Calculated properties

compound & symmetry & system & method & remark & result & experimental value \\
\hline
Ge₃SbTe₅Tl & R3m & - & HSE06 hybrid DFT & - & calculated least direct gap 0.89 eV; calculated band gap with spin-orbit coupling 0.36 eV; density 6.57 g/cm³; energy above competing phases 29 meV/atom & - \\
MgS₅Zn₄ & Cmc2₁ & - & r2SCAN meta-GGA & - & volume 20.2 Å³ per atom & - \\
Dy₅Ge₂In (001) & I4/mcm & - & RPBE & on (001), with the saddle 2.82 eV below the gas & barrier to splitting gaseous CO2 in RPBE 0.00 eV & - \\
Ag₈Ga₇InS₈Te₈ & P1 & - & HSEsol & - & formation energy -0.47 eV per atom & - \\
elpasolite Cs₂F₆GaK & - & - & r²SCAN+rVV10 & - & density 4.60 g/cm³; energy above competing phases -42 meV/atom; cohesive energy 4.23 eV/atom & - \\
LiH₅C₃O₄ & P2₁/c & - & HSE06 hybrid DFT & - & calculated least direct gap 6.90 eV & - \\
Cd₃HgSe₄ & P4̄m2 & - & DFT (PBEsol) & - & calculated least direct gap 0.07 eV & - \\
Al₂MgS₄ (100) & Fd3̄m & - & r2SCAN meta-GGA & - & surface energy 0.52 J/m² & - \\
HgMgP₄Sn₂ & I4̄ & face: (1 1 0) & a search for surface states (r²SCAN+rVV10) & - & calculated part of the gap that surface states fill 0.05 eV; calculated reach of filled surface states into the gap 0.01 eV; calculated reach of empty surface states into the gap 0.04 eV & - \\
CoO₆Sb₂ & P3̄1m & - & r²SCAN+U & - & volume 11.6 Å³ per atom & CoO6Sb2 (P42/mnm): volume 11.14 Å³/atom (diffraction) \\
BaIn & Pm3̄m & - & r2SCAN meta-GGA & - & shear modulus 17 GPa; Young's modulus 40 GPa & - \\
B₂LuOs & Pnma & - & r2SCAN meta-GGA & - & mean surface energy of the equilibrium shape 2.38 J/m²; share of the equilibrium shape on its main form of face 21 %; flatness of the equilibrium shape 1.16; elongation of the equilibrium shape 1.02; sphericity of the equilibrium shape 0.96; formation energy of a 5 nm particle -0.465 eV per atom & - \\